potassium ytterbium silicide (KYb3Si5) (Cmcm) / r²SCAN+rVV10 / crystal density: 5.82 g/cm^3 / cohesion energy: 4.06 eV atom⁻¹ / Fermi-level density of states: 0.59 per eV per atom
mercury cadmium fluoride (HgCd2F6) (P-3m1) / HSE06 / theoretical bandgap: 4.0 eV
Sn2OIF (Cmme) / r²SCAN+rVV10 / theoretical E_g^dir: 2.17 eV
MgGeI4 (C2/m), (100) slab / DD-RSH-CAM, with the vacuum from r²SCAN+rVV10 / DD-RSH-CAM ionization potential of the most stable surface: 6.17 eV / electron affinity χ calculated with DD-RSH-CAM: 2.90 eV
crystal of GaSe grown at anion share 1 and a temperature of 700 °C, with beryllium doping of 10^17.5 per cm³ / VASP (PBEsol with hybrid band edges) / common logarithm of the number of holes per cubic centimeter: 13.65 / log10 concentration at the solubility limit (at./cm³): 17.03 / supersaturation of the dopant: 0.163 eV
2H-GaS / r²SCAN+rVV10 / heat of formation: -0.8 eV atom⁻¹; vs experiment: formation enthalpy -196 kJ/mol
Cl–Si–Si–Cl dimers at +1% strain / PBE / destabilisation due to strain and steric congestion: 0.12 eV per dimer
rubidium barium tungsten oxide (Rb2BaW2O8) (C2/c) / r2SCAN / volume: 18 Å^3/atom
ReO3-type UO3 / r²SCAN+rVV10 / volume: 18 Å^3/atom; vs experiment: volume 18.06 Å³/atom (diffraction)
Si: silicon with 3 N added, in charge state +1, structure baadb1 / our DFT code (PBEsol) / energy relative to the starting structure: -0.55 eV
YPt2 (Fd-3m), (100) surface / PBE / surface formation energy: 1.4 J m⁻²
Ga-doped SiGe (30% Ge, [Ga] = 10^19.3 cm⁻³) grown at 900 °C / VASP (PBEsol) / common logarithm of the number of holes per cubic centimeter: 19.30 / log10 concentration at the solubility limit (at./cm³): 20.42 / supersaturation of the dopant: -0.360 eV
yttrium iodide (Y5I) (P-3m1) / r2SCAN / crystal density: 4.78 g/cm^3 / energy above the lowest-energy combination of other phases: 100 meV per atom / cohesion energy: 3.91 eV atom⁻¹ / Fermi-level density of states: 0.81 per eV per atom
praseodymium iron cobalt silicide (Pr2FeCoSi6) (Cm), (010) slab, non-spin-polarized / r2SCAN / surface formation energy: 1.4 J m⁻²
AcAl11SiO17N2 (P6_3mc) / r2SCAN / crystal density: 4.71 g/cm^3 / energy above the lowest-energy combination of other phases: 39 meV per atom / cohesion energy: 6.40 eV atom⁻¹
Be3HCO3(OH) (Pm) / r2SCAN / heat of formation: -2.0 eV atom⁻¹